DFT (LDA) run on ordered Mg0.125Hg0.875S0.5Se0.5 (#156) finished: calculated E_gap = 0.00 eV
SevenNet-l3i5 (machine-learned potential) run on Hf4ZrSnN8 (#38), -2.4% uniaxial strain along [010] finished: strain-induced change in total energy = 9.962 meV atom⁻¹, uniaxial stress (+ tensile, − compressive) = -11.05 GPa
LAK run on Ti4Ni2Si3Ge (Amm2) (remark: doubtful: it includes the strain energy of another functional's geometry) finished: formation energy per atom = -0.63 eV atom⁻¹
DFT-r2SCAN run on ZnSc3AsTe4 (#1) (remark: doubtful) finished: electron effective mass m* = 4.22 m_0
DFT-PBEsol run on Zr3C2 (#127) finished: elastic modulus C33 = 334.4 GPa, elastic modulus C44 = 122.3 GPa, Poisson's ratio from the Hill-averaged bulk and shear moduli = 0.240, polycrystalline longitudinal elastic wave velocity v_l = 6.697 km s⁻¹, transverse elastic wave velocity in the polycrystal = 3.919 km s⁻¹, elastic Debye temperature θ_D = 547.1 K
DFT-PBEsol run on Mn2Pd3Ag4Au2 (C2/m), spins ferromagnetic finished: formation energy per atom = -0.06 eV atom⁻¹
DFT-r2SCAN run on Ir3CuAl6 (#156), on the lattice of Ni3CuAl6 finished: mean nearest-neighbour distance = 2.381 Å, mean distance between the iridium site and the 11 closest atoms = 2.561 Å
PET-MAD-S 1.6 (machine-learned potential) run on In3Al2N2P3 (#160) finished: bulk modulus K = 92 GPa
DFT-r2SCAN run on Co2PtPd (P4/mmm), -0.5% uniaxial strain along [001] finished: DOS near E_F (about ±0.2 eV) = 0.794 states/eV per atom, spin polarisation near the Fermi level = -64.40 %, largest single-site spin moment (m_max) = 2.163 μB, orbital magnetic moment of the most magnetic element = 0.103 μB, uniaxial stress (+ tensile, − compressive) = -1.041 GPa
rev-vdW-DF2 run on SnWS3Se (#12) finished: DOS near E_F (about ±0.4 eV) = 0.430 states/eV per atom
DFT-r2SCAN run on CeBr3 (#176) finished: average volume per atom = 31.0 Å³/atom
AM05 run on stannite Cu2HgSnSe4 (I-42m), +2% biaxial strain in the (001) plane finished: calculated E_gap = 0.00 eV; vs observed: unstrained Cu2HgSnSe4 (tetragonal, I-42m): band gap 0.17 eV
DFT-r2SCAN run on RuCo4Ni3 (#25) (remark: doubtful) finished: average volume per atom = 11.2 Å³/atom
DFT-r2SCAN run on MgHgCd2Te4 (R3m) finished: orientationally averaged effective hole mass (harmonic average) = 0.179 m_0
PET-OMAD-S (machine-learned potential) run on ScTaZn4 (#186) finished: Hill shear modulus = 60.44 GPa, E_Hill = 154.9 GPa, elastic modulus C11 = 202.3 GPa, elastic modulus C12 = 73.99 GPa, elastic modulus C13 = 79.31 GPa, elastic modulus C33 = 194.8 GPa
DFT-r2SCAN run on Ba2OTe (#129), -3% biaxial strain in the (001) plane finished: average volume per atom = 30.8 Å³/atom; vs observed: unstrained Ba2OTe (P4/nmm): volume 31.49 Å³/atom (200 K, diffraction)
r2SCAN+D3(BJ) run on La6MoO12 (#148) (remark: without LO-TO splitting) finished: highest-frequency Γ mode without LO–TO splitting = 727 cm-1
DFT-PBEsol run on V5MnFe4 (#123) finished: Poisson's ratio from the Hill-averaged bulk and shear moduli = 0.358, polycrystalline longitudinal elastic wave velocity v_l = 6.655 km s⁻¹, transverse elastic wave velocity in the polycrystal = 3.134 km s⁻¹, elastic Debye temperature θ_D = 466.2 K
MACE-MPA-0 (machine-learned potential) run on Cs2TcF6 (P-3m1) finished: average volume per atom = 20.4 Å³/atom; vs observed: volume 18.66 Å³/atom (200 K, diffraction)
HISS run on SrTiNiAs2 (#119), on the lattice of SrVNiAs2 (remark: doubtful) finished: calculated min. direct gap = 0.740 eV
HSE06+D3 run on In2Te3 (#36) finished: longest Te bond length in the first coordination shell = 3.066 Å
PBE0 run on Ga3Al2P4As (R3m), +1.5% biaxial strain in the (0001) plane finished: calculated min. direct gap = 2.889 eV
DFT-PBEsol run on ordered Sn0.75Ge0.25Se (#160), +1% uniaxial strain along [0001] finished: strain-induced change in total energy = 0.234 meV atom⁻¹, uniaxial stress (+ tensile, − compressive) = 0.314 GPa
DFT-HSE06 run on Ba6ZrO8 (#225), +6.75% shear strain between [110] and [001] finished: calculated min. direct gap = 3.954 eV, strain-induced change in total energy = 12.27 meV atom⁻¹, tangential stress = 2.829 GPa